Simulation summary

[r²SCAN] tetragonal ZnCo6GeC2 (P4/mmm), (001) plane strained biaxially by +1.6%, remaining dimensions unchanged: density of states N(E) averaged over approximately EF ± 0.2 eV = 0.635 states/eV per atom, strain energy = 9.006 meV/atom, half-trace of the in-plane stress tensor (compression negative) = 8.623 GPa
[PBE+D3(BJ)] MoPtS4 (P-6m2): D_calc = 6.482 g/cc, ⟨dNN⟩ = 2.418 Å, a = 3.248 Å, cell parameter along the c axis = 11.76 Å, Pt-site bond length averaged over the 6 nearest neighbours = 2.414 Å
[PBE] rhombohedral InGaO3 (R3c): atomic volume = 11.6 Å³ per atom [experiment: InGaO3 (P63/mmc): volume 11.42 Å³/atom (diffraction)]
[PBE] trigonal Cr2NaK3O8 (P-3m1), uniaxial strain ∥ [0001]: -2%: atomic volume = 16.5 Å³ per atom [experiment: unstrained Cr2NaK3O8 (P-3m1): volume 15.96 Å³/atom (diffraction)]
[PBEsol] quartz (silica) (P3_121): D_calc = 2.588 g/cc, ⟨dNN⟩ = 1.630 Å, a = 4.950 Å, cell parameter along the c axis = 5.451 Å, minimum distance from Si to any other atom = 1.630 Å [experiment: density 2.65 g/cm³ (β-quartz (low-temperature, trigonal), 298 K), a = 4.914, c = 5.406 Å (α-quartz, 300 K)]
[MACE-MPA-0 (machine-learned potential)] tetragonal NbTiPb2O6 (P4/mmm), biaxially strained by -0.75% in the (001) plane: strain energy = 1.346 meV/atom, half-trace of the in-plane stress tensor (compression negative) = -2.192 GPa
[PET-OMat-S (machine-learned potential)] monoclinic AlGaCu3Ce (P2/m), biaxially strained by +1.2% in the (010) plane: atomic volume = 16.5 Å³ per atom
[PBE] monoclinic Ta2ZrN3 (C2/m): a = 13.79 Å, unit-cell parameter b = 3.168 Å, cell parameter along the c axis = 6.316 Å, D_calc = 12.24 g/cc, ⟨dNN⟩ = 2.201 Å, lattice angle β of the conventional cell = 103.2 deg
[HSE06@PBE] Sn3BaO4, free-standing 2D crystal, with the lattice vectors of PbSn3O4: computed band gap Eg = 2.49 eV
[SevenNet-0 (machine-learned potential)] Ba2ZrPbO6 (P4/mmm): heat of formation = -2.50 eV atom⁻¹
[WC] InGaAlN3 (Cm) (remark: doubtful: it includes the strain energy of another functional's geometry): heat of formation = -0.62 eV atom⁻¹
[AM05] cubic BaFCl (F-43m): mean high-frequency relative permittivity = 2.753, directionally averaged long-wavelength refractive index = 1.659, birefringence (ne − no) = 0.000 [experiment: BaFCl (tetragonal, P4/nmm): refractive index 1.64 (single value)]
[PBEsol] B20 CoSi (P213): atomic volume = 10.6 Å³ per atom
[r²SCAN] zinc-blende SiGe (F-43m): atomic volume = 21.3 Å³ per atom
[PBE] orthorhombic NbSiO4 (Cmmm), 6 GPa: a = 6.532 Å, unit-cell parameter b = 6.417 Å, cell parameter along the c axis = 2.766 Å, D_calc = 5.300 g/cc, ⟨dNN⟩ = 1.824 Å, Nb-site bond length averaged over the 6 nearest neighbours = 2.039 Å
[GLLB-SC] ordered Sn0.5Ge0.5Te, free-standing 2D crystal, ε_biax = +4% in plane: computed band gap Eg = 1.65 eV